Computed values

At the GGA-PBEsol level, Au₅Pt (P4/mmm) shows a V/N of 16.6 Å³/atom.
At the GGA-PBEsol level, NiCoIr₂ (I4̄m2) shows a V/N of 12.2 Å³/atom.
According to PET-OMAD-S (machine-learned potential), TiB (Cmcm) has a V/N of 10.4 Å³/atom. Experimentally, TiB (Pnma) has a volume of 10.67 Å³/atom (diffraction).
At the GGA-PBEsol level, In₂AsP (P4/mmm) (1/1 SL) shows a V/N of 21.5 Å³/atom.
According to PET-OMat-S (machine-learned potential), VLaN₂ (P4/mmm) has a V/N of 13.7 Å³/atom.
At the HSE12 level, ZnMgSr₂N (P4/mmm) shows a V/N of 24.2 Å³/atom.
At the SevenNet-0+D3(BJ) (machine-learned potential) level, AgLaO₂ (P2/c) shows a V/N of 18.1 Å³/atom.
At the GGA-PBEsol level, chalcopyrite ZnGeAs₂ shows a V/N of 22.4 Å³/atom. Measurements on ZnGeAs2 (I-42d) find a volume of 22.40 Å³/atom (diffraction).
According to SevenNet-0 (machine-learned potential), TiNi4 (R-3m) has a V/N of 11.7 Å³/atom.
According to r²SCAN, PbSnTe₂ (P3̄m1) (1/1 SL) has a V/N of 34.2 Å³/atom.
At the AM05 level, reidite (ZrSiO₄) shows a V/N of 9.8 Å³/atom. Experiment gives it a volume of 9.81 Å³/atom (diffraction).
According to SOGGA, Ni₂Cu₂RhTi (Imm2) (1/1 SL) has a V/N of 11.9 Å³/atom.
According to PET-OMat-S (machine-learned potential), MnWTi (I4mm) has a V/N of 14.2 Å³/atom.
At the PET-OMat-S+D3(BJ) (machine-learned potential) level, TiBrClI₂ (Cmmm) (1/1 SL) shows a V/N of 30.5 Å³/atom.
According to SevenNet-l3i5 (machine-learned potential), CuTiAu₄ (Amm2) (1/1 SL) has a V/N of 16.9 Å³/atom.
According to r²SCAN, Cd2SeS (P3m1) (1 + 1 superlattice) has a V/N of 27.2 Å³/atom.